When CsInI2 [Pmma, No. 51] is calculated with r2SCAN+rVV10, the D_calc is 4.94 g/cm³ and the crystal binding energy relative to isolated atoms is 2.70 eV atom⁻¹.
We ran DFT-r2SCAN on Sr2VReO6 [Fm-3m, No. 225] and found that its D_calc is 7.04 g/cm³, its energy above the convex hull of competing phases is 51 meV atom⁻¹, its crystal binding energy relative to isolated atoms is 5.98 eV atom⁻¹ and its density of states at the Fermi energy is 0.24 per eV per atom.
When Cs2Sr3Ge2Si6 [R-3m, No. 166] is calculated with DFT-HSE06, the calculated Eg^dir is 1.59 eV.
We ran DFT-r2SCAN on Gd4PtGa12 [Im-3m, No. 229] and found that its formation energy per atom is -0.7 eV atom⁻¹.
We ran DFT-r2SCAN on YB3O6 [P21] and found that its atomic volume is 8 Å3/atom.
We ran r2SCAN+U on LaMnO3 [Imma, No. 74] and found that its D_calc is 6.65 g/cm³ and its density of states at the Fermi energy is 0.10 per eV per atom. In experiments on LaMnO3 (phase not stated), the density is 6600 kg/m³ (298 K, theoretical density from lattice constants).
When MnAgAs [P63mc] is calculated with DFT-r2SCAN, the magnetic moment is 0.0 μB/atom.
When LiLuO2 [I4_1/amd, No. 141] is calculated with HSEsol, the calculated band gap is 5.8 eV.
When Na2SrP2 [I4/mmm] is calculated with DFT-HSE06, the atomic volume is 23 Å3/atom.
When ordered FeSe0.5S1.5 [Pc, No. 7] is calculated with DFT-r2SCAN, the D_calc is 5.72 g/cm³, the energy above the convex hull of competing phases is 42 meV atom⁻¹ and the crystal binding energy relative to isolated atoms is 3.87 eV atom⁻¹.
We ran r2SCAN+rVV10 on Cs2HfBi2 [Ibam, No. 72] and found that its magnetic moment is 0.0 μB/atom.
When EuHg [Pm-3m, No. 221] is calculated with DFT-r2SCAN, the bulk modulus B is 42 GPa.
We ran DFT-r2SCAN on NaTmS2 [R-3m, No. 166] and found that its atomic volume is 22 Å3/atom. Experiment gives NaTmS2 (R-3m) a volume of 21.88 Å³/atom (293 K, diffraction).
We ran r2SCAN+U on cubic perovskite AgNiF3 [Pm-3m] and found that its D_calc is 6.03 g/cm³.
When BaCuScTeS2 [Cmcm, No. 63] is calculated with DFT-HSE06, the calculated band gap is 0.9 eV.
We ran DFT-HSE06 on CsLuHf2O6 [P-3m1, No. 164] and found that its calculated band gap is 4.2 eV.
When MoNICl2 [P-1, No. 2] (gap: HSE06, wavelength: 589, thickness: 500) is calculated with r2SCAN+D4 with independent particles and HSE06's gap, the IPA optical dielectric constant is 6.88.
When ZrSb [Fm-3m, No. 225] is calculated with DFT-PBE, the atomic volume is 25 Å3/atom.
When Ba2AsO [C2/m, No. 12] is calculated with DFT-r2SCAN, the D_calc is 4.48 g/cm³, the energy above the convex hull of competing phases is 166 meV atom⁻¹ and the crystal binding energy relative to isolated atoms is 4.33 eV atom⁻¹.
We ran DFT-r2SCAN on Li2TcCl6 [C2/m] and found that its atomic volume is 23 Å3/atom.
We ran DFT-PBEsol on Tl2Hg3S4 [P3m1, No. 156] and found that its magnetic moment is 0.0 μB/atom.
We ran DFT-HSE06 on AgGaSiSe4 [I-4, No. 82] and found that its calculated Eg^dir is 2.86 eV.
We ran DFT-HSE06 on BiIrS [P213] and found that its calculated band gap is 1.4 eV.
When Ti2VFe3C [I4_1/amd, No. 141] is calculated with DFT-r2SCAN, the atomic volume is 12 Å3/atom.
We ran DFT-HSE06 on BaSrOI2 [Ima2] and found that its calculated Eg^dir is 4.47 eV.
When CaZrNi2Sb2 [P-4m2] is calculated with DFT-PBE, the formation energy per atom is -0.7 eV atom⁻¹.
We ran r2SCAN+U on Sr3Mn3Mo2O12 [P1, No. 1] and found that its atomic volume is 12 Å3/atom.
We ran r2SCAN+rVV10 on Ce2HfO6 [I4/mmm, No. 139] and found that its atomic volume is 12 Å3/atom.
We ran r2SCAN+rVV10 on FeNbSe3 [P2_1/m, No. 11] and found that its largest local moment is 2.79 μ_B, its magnetisation μ0M is 0.00 T, its Fermi-level spin polarization magnitude is 0.0 % and its energy gain of the FM state over the most stable alternative spin configuration is -163 meV per magnetic atom.
We ran DFT-PBE on Zr2NbTl [Fm-3m, No. 225] and found that its calculated band gap is 0.0 eV.
We ran DFT-HSE06 on CaTiN2 [I-42d] and found that its calculated band gap is 3.8 eV.
We ran a Pourbaix diagram (r2SCAN+U, with tabulated energies of ions and oxides) on MnO2 [P2/m, No. 10] (pH: 7) and found that its Gibbs free energy relative to the stable Pourbaix phases at 1.23 V and pH 7 is 0.00 eV atom⁻¹, its fraction of atoms, not counting oxygen and hydrogen, that pass into solution or the gas phase at pH 7 and a potential of 1.23 V is 0.0 % and its V(O-containing solid products)/V(parent) at pH 7, E = 1.23 V is 0.0.